First-principles data

L12 CrPd$_{3}$ / r2SCAN+rVV10 / V/N 14.6 Å³ per atom
HfV$_{2}$SSe$_{5}$ in P3m1, #156 / r2SCAN+D3(BJ) / V/N 21.3 Å³ per atom
Nb$_{2}$CSe$_{2}$ in R$\bar{3}$m, #166, -1% biaxial strain in the (0001) plane / rev-vdW-DF2 / V/N 17.1 Å³ per atom
Pb2SeBr2 in R-3m / r2SCAN+rVV10 / V/N 32.7 Å³ per atom
MgY$_{2}$Cu$_{2}$ in P4/mbm, #127 / r²SCAN / V/N 21.6 Å³ per atom [experiment: volume 21.76 Å³/atom (diffraction)]
rock-salt TaC in Fm-3m, +0.8% uniaxial strain along [110] / r²SCAN / V/N 11.2 Å³ per atom [experiment: unstrained TaC (Fm-3m): volume 11.04 Å³/atom (diffraction)]
orthorhombic perovskite SrMoO$_{3}$ in Imma, #74, +0.8% biaxial strain in the (001) plane / GGA-PBEsol / V/N 12.4 Å³ per atom
Mg$_{3}$Al$_{2}$P$_{4}$ in C2/c, #15, at 3 GPa / r²SCAN / V/N 18.8 Å³ per atom
In2AlAs2Sb in P-3m1 / HSE / V/N 22.9 Å³ per atom
Y6CAs2S3 in C2/m / GGA-PBEsol / V/N 21.0 Å³ per atom
Zr$_{3}$TiC$_{2}$Sn$_{2}$ in P3m1, #156, +1.2% uniaxial strain along [11-20] / PET-OMAD-S (machine-learned potential) / V/N 16.9 Å³ per atom
Pb$_{3}$CdS$_{4}$ in P4/mmm, #123, P4mm order / r²SCAN / V/N 25.2 Å³ per atom
V$_{4}$Mo$_{3}$Ru$_{2}$ in P$\bar{3}$m1, #164, at 8 GPa / GGA-PBEsol / V/N 13.4 Å³ per atom
Hf$_{5}$Ir$_{4}$Co in P4/mmm, #123 / HSE12s (remark: not the ground state) / V/N 17.3 Å³ per atom
Pt$_{5}$Pd$_{2}$Zn in I4/mmm, #139 / r²SCAN / V/N 15.0 Å³ per atom
Cd$_{4}$S$_{3}$Se in Pm, #6 / CHGNet 0.3.0+D3(BJ) (machine-learned potential) / V/N 26.1 Å³ per atom
BeCu2GeTe4 in I-4 / GGA-PBEsol / V/N 25.1 Å³ per atom
Ga$_{6}$PAs$_{5}$ in C2, #5 / SevenNet-0 (machine-learned potential) / V/N 23.2 Å³ per atom
C$_{16}$H$_{11}$BrO in P2$_{1}$/c, #14, at 1.5 GPa / rVV10 / V/N 9.4 Å³ per atom [experiment: C16H11BrO (P21/c) at ambient pressure: volume 10.64 Å³/atom (153 K, diffraction)]
Ta$_{2}$O$_{5}$ in C2/m, #12 / PET-OMat-S (machine-learned potential) / V/N 18.6 Å³ per atom [experiment: Ta2O5 (Pmmm): volume 12.73 Å³/atom (diffraction)]
Li$_{5}$NBr$_{2}$ in Immm, #71, +1.5% biaxial strain in the (001) plane / MACE-MPA-0 (machine-learned potential) / V/N 17.7 Å³ per atom
Y$_{4}$Rh$_{2}$Co$_{2}$BC in I4/mmm, #139 / SevenNet-l3i5 (machine-learned potential) / V/N 18.1 Å³ per atom
Si2AsP in Amm2 / GGA-PBEsol / V/N 16.9 Å³ per atom
RuCo2Ni2Si10 in R3m / r²SCAN / V/N 13.1 Å³ per atom
SnCdZn$_{2}$O$_{4}$ in P3m1, #156 / GGA-PBEsol / V/N 14.3 Å³ per atom
hafnon (HfSiO$_{4}$), -0.5% uniaxial strain along [001] / GGA-PBEsol / V/N 10.8 Å³ per atom [experiment: unstrained HfSiO4 (I41/amd): volume 10.73 Å³/atom (diffraction)]
Cu$_{2}$ZnSiS$_{4}$ in Pmn2$_{1}$, #31, +1.5% uniaxial strain along [010] / GGA-PBEsol / V/N 17.8 Å³ per atom [experiment: unstrained Cu2ZnSiS4 (Pmn21): volume 18.26 Å³/atom (296 K, diffraction)]
CoNi2Se4 in C2/m, -0.5% biaxial strain in the (010) plane / GGA-PBEsol / V/N 15.6 Å³ per atom
KMnCl3 in Pm-3m, at 2 GPa / GGA-PBEsol / V/N 22.7 Å³ per atom
Hf$_{3}$Sn in P6$_{3}$/mmc, #194 / r²SCAN / V/N 21.4 Å³ per atom
hexagonal Cr$_{2}$N / MS-B86bl / V/N 9.6 Å³ per atom [experiment: volume 9.97 Å³/atom (diffraction)]
MgAlBr$_{6}$ in Fm$\bar{3}$m, #225 / AM05 / V/N 33.5 Å³ per atom